[r²SCAN] tetragonal BaRhIrSi2 (I-4m2): density = 7.885 g/cm³, mean distance to the nearest neighbour = 2.585 Å, lattice constant a = 4.117 Å, mean distance from the Rh site to its 4 nearest neighbours = 2.367 Å
[GGA-PBEsol] tetragonal ordered W1.5Mo1.5Pt (P-4m2): volume = 15.3 Å³/atom
[SevenNet-0 (machine-learned potential)] Sr4PbO5 (I4) (remark: without LO-TO splitting): highest zone-center phonon = 363 cm-1
[r²SCAN] Ir12Co2Ni (I4/m), -0.8% biaxial strain in the (001) plane: magnetic moment = 0.41 μB/atom
[GGA-PBEsol] monoclinic ordered Mg0.4Cd0.4Zn0.2S (Cm): formation energy = -0.97 eV/atom
[r²SCAN] rhombohedral In5NAs3Sb (R3m): volume = 27.0 Å³/atom
[PET-OMat-S (machine-learned potential)] tetragonal Li8Hg (I4/mmm): volume = 18.7 Å³/atom
[r²SCAN] rhombohedral Sn5Si8C (R3m): volume = 23.6 Å³/atom
[r²SCAN] rhombohedral In2Ga5P7 (R3m), +4.5% uniaxial strain along [0001]: hole mass (harmonic mean over directions) = 0.296 m_e, energy relative to the unstrained cell = 20.27 meV/atom, uniaxial stress, positive in tension = 6.626 GPa
[r²SCAN] tetragonal BeMgGe2As4 (I-42m): volume = 22.1 Å³/atom
[r2SCAN+rVV10] trigonal WV3S2Se6 (P3m1), on the lattice of WMo3S2Se6: mean distance to the nearest neighbour = 2.456 Å, mean distance from the V site to its 6 nearest neighbours = 2.447 Å
[HSE06+D3] monoclinic ordered Sn0.75Si0.25SSe (P2/m), +1.5% biaxial strain in the (100) plane: calculated smallest direct gap = 1.751 eV, energy relative to the unstrained cell = 5.103 meV/atom, mean in-plane stress, positive in tension = 2.237 GPa
[HSE] wurtzite CdS (P63mc), +1% uniaxial strain along [1-100]: volume = 25.6 Å³/atom [measured: unstrained CdS (P63mc): volume 25.12 Å³/atom (diffraction)]
[MGGAC] rhombohedral MgHf2N (R-3m), started as R-3m: density of states within about 0.2 eV of the Fermi level = 0.457 states/eV per atom, mean Fermi velocity = 4.193 10⁵ m/s
[LDA] tetragonal Ti5CuAl4 (P4/mmm): calculated band gap = 0.00 eV
[vdW-DF-cx] hexagonal tungsten disulfide (WS2) (P-6m2), at 1 GPa: calculated band gap = 1.08 eV [measured: WS2 (P-6m2): optical gap 2.01 eV (film, 1 layer, A exciton absorption peak)]